Simulation summary

In experiments on Fe1 Ga1 Mn2 (tetragonal Heusler (D0_22-type), I4/mmm), the saturation moment per atom is 0.1775 μB (5 K, magnetometry). r²SCAN+SOC gives Fe1 Ga1 Mn2 in P4/mmm a net spin moment of 1.8 μB/atom.